compound & symmetry & system & experiment & theory & remark & result \\
\hline
barium titanium niobium oxide Ba$_2$TiNbO$_6$ & P4/mmm & at 5 GPa & - & PBEsol & - & density of states within about 0.2 eV of the Fermi energy 0.190 states/eV per atom \\
ordered Mo$_{0.25}$W$_{0.75}$ & Ama2 & - & - & optB88-vdW & - & formation enthalpy 0.1 eV atom⁻¹ \\
hafnium germanate (HfGeO$_4$) & P-4m2 & on the lattice of HfSnO4 & - & vdW-DF-C09 & - & effective mass of electrons 0.16 m0 \\
vacancy-ordered double perovskite rubidium hexabromostannate(IV) & - & -2.25% biaxial strain in the (001) plane, other dimensions held & - & PBEsol & - & effective mass of electrons 0.27 m0 \\
Al6P4SbAs & Cm & - & - & rVV10 & doubtful: it includes the strain energy of another functional's geometry & formation enthalpy -0.5 eV atom⁻¹ \\
SiC$_3$ & Imm2 & on the lattice of GeC3 & - & vdW-DF & - & calculated direct band gap 1.491 eV \\
cubic KSF & - & - & volume 14.99 Å³/atom (diffraction) & MS2 & - & atomic volume 15 Å3/atom \\
silver tantalum niobium oxide Ag$_2$TaNbO$_6$ & R3 & +3.6% biaxial strain in the (0001) plane, other dimensions held & - & PBEsol & - & effective mass of electrons 0.71 m0 \\
MgAl2S4 & Pnma & +2.25% biaxial strain in the (010) plane, other dimensions held & - & PBEsol & - & ΔE vs. the undeformed cell 9.703 meV/atom; mean in-plane normal stress in the tension-positive convention 3.526 GPa \\
lanthanum silver oxide LaAgO$_2$ & P-6m2 & -1.5% biaxial strain in the (0001) plane & - & PBEsol & - & atomic volume 17 Å3/atom \\
molybdenum rhenium telluride MoReTe$_4$ & - & 2D sheet & - & PBEsol & - & a-axis lattice constant 3.348 Å; length of lattice vector b 6.167 Å; average nearest-neighbor distance ⟨d$_{NN}$⟩ 2.677 Å; thickness between the outermost atoms 4.023 Å; shortest Mo nearest-neighbour distance 2.713 Å; maximum first-shell bond length around molybdenum 2.942 Å \\
Na2LiS3 & Amm2 & at 4.5 GPa & - & PBE & - & maximum first-shell bond length around sulfur 2.175 Å; change in cell volume -11.49 % \\
Cu2ZnSnS4 & I-4 & - & volume 20.02 Å³/atom (293 K, diffraction) & MACE-MPA-0 (machine-learned potential) & - & atomic volume 20 Å3/atom \\
silver gold nitride AgAu$_2$N & P4/mmm & +0.5% biaxial strain in the (001) plane & - & HSE06+D3(BJ) & doubtful: it includes the strain energy of another functional's geometry & ΔE vs. the undeformed cell 1.140 meV/atom \\
magnesium cadmium zinc oxide MgCdZn$_2$O$_4$ & P3m1 & -1% uniaxial strain along [1-100] & - & PBEsol & - & atomic volume 13 Å3/atom \\
rubidium niobium fluoride RbNbF$_3$ & Pm-3m & at 16 GPa & - & PBE & - & a-axis lattice constant 4.144 Å; crystallographic density D$_x$ 5.491 g/cc; average nearest-neighbor distance ⟨d$_{NN}$⟩ 2.244 Å; shortest F nearest-neighbour distance 2.072 Å; maximum first-shell bond length around fluorine 2.072 Å; change in cell volume -14.53 % \\
half-Heusler TiNiSn & F-43m & - & bulk modulus 124.9 GPa & PBE & - & compression modulus 125 GPa \\
Te2Ta2S9 & Fdd2 & - & - & PBEsol & - & hole eff. mass (directional harmonic avg.) 1.043 m0 \\
ZrO2 & P42/nmc & - & ZrO2 (phase not stated): formation enthalpy -1098.2 kJ/mol, or -3.794 eV/atom & PBE & doubtful: it includes the strain energy of another functional's geometry & formation enthalpy -3.4 eV atom⁻¹ \\
Pd-Hf compound PdHf$_2$ & Fm-3m & on the lattice of PdAl2 & - & rev-vdW-DF2 & without LO-TO splitting & ω$_{max}$(Γ) 231 cm⁻¹ \\
NaCuH2Se2 & Pccm & - & - & r2SCAN & doubtful: it relaxed to a cell whose proportions differ from the given one's by over 8% & calculated direct band gap 1.625 eV \\
ordered SnS$_{1.5}$Se$_{0.5}$ & Cm & Cm order & - & PET-OMAD-S+D3(BJ) (machine-learned potential) & - & energy relative to the ordered P2/m structure -0.435 meV/atom \\
TiHfSi$_2$O$_8$ & Immm & - & - & r2SCAN & - & atomic volume 10 Å3/atom \\
Mo$_3$WSe$_4$Te$_4$ & P3m1 & - & - & LDA & - & calculated direct band gap 0.914 eV \\